## tetragonal Ba1 Hf2 O6 Sr1 (space group P4/mmm, tetragonal), under an applied pressure of 3 GPa
DFT (PBE) results
lattice constant a: 4.149 angstrom
c-axis lattice parameter: 8.298 angstrom
ρ: 7.879 g/cm^3
mean nearest-neighbour (NN) spacing: 2.237 angstrom
average distance from the Hf site to its 6 nearest neighbors: 2.075 angstrom

## LaScO3 (space group P3m1)
DFT (PBE) results
lowest optical phonon frequency at Γ (imaginary shown as negative): 124.0 cm⁻¹

## As1 N2 Sb1, isolated sheet
PW91 results
ionization potential (IP): 4.91 eV

## low cristobalite (SiO$_2$)
PBEsol+D3 results
remark: doubtful: it includes the strain energy of another functional's geometry
energy per atom referenced to the C2221 structure: -4.63 meV/atom

## monoclinic Cu1 O6 Sn2 Zn1 (space group Cm, monoclinic)
PW91 results
theoretical electronic band gap: 0.00 eV

## CdIn2 (space group Fm-3m)
DFT (r2SCAN) results
average volume per atom: 26.9 A^3/atom

## MnFe2Ni (space group P4/mmm), -1% uniaxial strain along [001]
DFT-LDA results
remark: doubtful
net magnetic moment μ: 0.53 μ_B/atom

## orthorhombic Ba1 Hf2 O6 Sn1 (space group Pmm2, orthorhombic), -0.8% (001) biaxial strain
DFT (r2SCAN) results
distance from oxygen to the furthest atom in its first coordination sphere: 2.210 angstrom
strain along the (001) plane normal: 0.691 %

## monoclinic Cd1 Mg5 O6 (space group C2/m, monoclinic), +1.5% equibiaxial strain in (001), other strain components zero
DFT (PBEsol) results
theoretical electronic band gap: 2.66 eV

## tetragonal Cr1 N1 (space group I4/mmm, tetragonal), +1% (001) biaxial strain
DFT (PBEsol) results
lattice constant a: 2.913 angstrom
c-axis lattice parameter: 4.048 angstrom
ρ: 6.381 g/cm^3
mean nearest-neighbour (NN) spacing: 2.024 angstrom
shortest Cr–X distance (X in the first shell): 2.024 angstrom
distance from chromium to the furthest atom in its first coordination sphere: 2.060 angstrom
observed: unstrained Cr1 N1 (cubic, Fm-3m): density 6.14 g/cm³ (theoretical)

## trigonal As6 Ga5 In1 (space group P3m1, trigonal)
DFT (r2SCAN) results
average electron effective mass: 0.04 m_e

## orthorhombic Mo1 W1 (space group Cmme, orthorhombic), +1.6% equibiaxial strain in (001), other strain components zero
DFT (PBE) results
electronic DOS in a window of about ±0.2 eV centered on the Fermi energy: 0.555 states/eV per atom

## cubic SrHfO$_3$ (space group Pm$\bar{3}$m, cubic)
LAK results
lowest optical phonon frequency at Γ (imaginary shown as negative): 45.68 cm⁻¹

## zinc blende SnGe
WC results
ΔH$_f$: 0.02 eV atom⁻¹

## PdCoNi2 (space group F-43m)
DFT (r2SCAN) results
net magnetic moment μ: 0.92 μ_B/atom

## trigonal Ga1 In3 N4 (space group P3m1, trigonal)
DFT (r2SCAN) results
average volume per atom: 14.5 A^3/atom

## trigonal Ge1 O8 Si2 Ti1 (space group P3m1, trigonal)
DFT (r2SCAN) results
theoretical electronic band gap: 4.91 eV

## hexagonal Ge (space group P6$_3$/mmc, hexagonal)
DFT (r2SCAN) results
electronic DOS in a window of about ±0.2 eV centered on the Fermi energy: 0.429 states/eV per atom

## cubic perovskite KNiF$_3$
PW91 results
net magnetic moment μ: 0.00 μ_B/atom

## In3AlSb2P2 (space group Amm2)
PET-OMat-S+D3(BJ) (machine-learned potential) results
remark: without LO-TO splitting
highest phonon wavenumber at q = 0 (without LO–TO splitting): 363 cm⁻¹

## BaCuF4 (space group Cmc21), -2% uniaxial strain along [100]
DFT (PBEsol) results
average volume per atom: 14.1 A^3/atom
observed: unstrained BaCuF4 (Cmc21): volume 14.46 Å³/atom (diffraction)

## tetragonal B1 Pd5 (space group I4/mmm, tetragonal), -1.2% uniaxial deformation along [110]
PET-OMAD-S (machine-learned potential) results
energy difference ΔE with respect to the unstrained lattice: 1.110 meV/atom
σ (uniaxial, tension positive): -2.109 GPa

## V2ReRu (space group Fm-3m), on the lattice of Ta2ReRu
PET-OMat-S (machine-learned potential) results
remark: without LO-TO splitting
highest phonon wavenumber at q = 0 (without LO–TO splitting): 174 cm⁻¹

## rhombohedral Nb1 S8 Sn3 (space group R$\bar{3}$m, rhombohedral)
DFT (PBE) results
bulk modulus K: 35 GPa

## orthorhombic Bi1 Cl2 Cu1 S1 (space group Cmcm, orthorhombic), +2% uniaxial deformation along [100]
DFT (r2SCAN) results
theoretical min. direct gap: 0.729 eV
observed: unstrained Bi1 Cl2 Cu1 S1 (orthorhombic Cmcm): band gap 1.25 eV (powder, UV-vis-NIR diffuse reflectance)

## tetragonal ZrOS (space group P4/nmm)
HSE06+D3(BJ) results
theoretical min. direct gap: 1.627 eV

## Cl2 Ni1 O2 Sn1, isolated sheet, +0.75% uniaxial strain along the shortest lattice vector
rSCAN results
remark: doubtful
electron affinity (EA): 4.22 eV

## Co2Mn (space group I4/mcm)
PET-OMat-S (machine-learned potential) results
remark: without LO-TO splitting
highest phonon wavenumber at q = 0 (without LO–TO splitting): 333 cm⁻¹

## WIrO6 (space group P4/mmm), -2.4% uniaxial strain along [001]
PET-OMat-S (machine-learned potential) results
average volume per atom: 13.7 A^3/atom

## tetragonal Ge3 Mo5 (space group I4/mcm, tetragonal), +1.6% equibiaxial strain in (001), other strain components zero
DFT (PBE) results
mean nearest-neighbour (NN) spacing: 2.601 angstrom
shortest Ge–X distance (X in the first shell): 2.497 angstrom
distance from germanium to the furthest atom in its first coordination sphere: 2.843 angstrom

## hexagonal Nb1 Re1 S4 (space group P$\bar{6}$m2, hexagonal), under an applied pressure of 6 GPa
r²SCAN+rVV10 results
lattice constant a: 3.224 angstrom
c-axis lattice parameter: 11.34 angstrom
ρ: 6.627 g/cm^3
mean nearest-neighbour (NN) spacing: 2.410 angstrom
average distance from the Nb site to its 6 nearest neighbors: 2.440 angstrom

## rhombohedral In2 P1 Te1 (space group R$\bar{3}$m, rhombohedral)
DFT (PBEsol) results
theoretical electronic band gap: 0.00 eV